Calculated properties

delta-GaSe in P63mc, +1% uniaxial strain along [11-20] by r²SCAN+D3(BJ) => cell volume per atom 24.6 Å³/atom; vs measured: unstrained GaSe (P63mc): volume = 24.41 Å³/atom (diffraction)
Ni6BSi2 in P-62m, +1.6% biaxial strain in the (10-10) plane by PBE => cell volume per atom 10.5 Å³/atom; vs measured: unstrained Ni6BSi2 (P-62m): volume = 10.38 Å³/atom (diffraction)
rhombohedral Co3BiO8 in R-3m by PBE => cell volume per atom 12.3 Å³/atom
CuGaSe2 in P63/mmc, +3% biaxial strain in the (0001) plane by MACE-MPA-0 (machine-learned potential) => cell volume per atom 24.6 Å³/atom; vs measured: unstrained CuGaSe2 (I-42d): volume = 21.76 Å³/atom (293 K, diffraction)